- HfV₂ in I4/mmm: hybrid DFT (HSE06) V/N 16.3 A^3/atom; vs measured: HfV2 (Fd-3m): volume = 16.54 Å³/atom (diffraction)